DFT results

Formula, Space group, Theory, Remark, Result, experiment
GaNbV2O8, Cm, HSE06, the magnetic order is undecided, largest local moment 0.75 μ_B; Js 0.16 T; energetic preference for ferromagnetism over the lowest-lying alternative ordering 0.0 meV per magnetic atom, -
MnEuO3, "Pnma, orthorhombic", r2SCAN, the magnetic order is undecided, largest local moment 6.27 μ_B; Js 0.59 T; spin polarization ratio at the Fermi energy (absolute value) 77 %; energetic preference for ferromagnetism over the lowest-lying alternative ordering -4 meV per magnetic atom, -
AlGa4Fe, "I4/mcm, tetragonal", r2SCAN, -, largest local moment 1.74 μ_B; Js 0.21 T; spin polarization ratio at the Fermi energy (absolute value) 34 %; energetic preference for ferromagnetism over the lowest-lying alternative ordering 48 meV per magnetic atom, -
MnZnF6, "R-3, rhombohedral", HSE06, the magnetic order is undecided, largest local moment 2.51 μ_B; Js 0.35 T; energetic preference for ferromagnetism over the lowest-lying alternative ordering 0.0 meV per magnetic atom, "saturation moment per atom 0.359 μB (LiSbF6 type, 4.2 K, magnetization vs 1/H)"
Sr2BiFeSe5, Pnma, r2SCAN+rVV10, -, largest local moment 3.46 μ_B; Js 0.00 T; energetic preference for ferromagnetism over the lowest-lying alternative ordering -40 meV per magnetic atom, -
MnO2, "Fd-3m, cubic", r2SCAN, -, largest local moment 2.50 μ_B; Js 0.00 T; energetic preference for ferromagnetism over the lowest-lying alternative ordering -8 meV per magnetic atom, MnO2 (P42/mnm): ordered moment 2.34 μB (for Mn)
GaFe8Hf3, "R3m, rhombohedral", r2SCAN, -, largest local moment 2.43 μ_B; Js 1.06 T; spin polarization ratio at the Fermi energy (absolute value) 13 %; energetic preference for ferromagnetism over the lowest-lying alternative ordering 29 meV per magnetic atom, -
Co6CaSr11Si12O42, "P1, triclinic", r2SCAN+U, -, largest local moment 2.51 μ_B; Js 0.00 T; energetic preference for ferromagnetism over the lowest-lying alternative ordering -3 meV per magnetic atom, -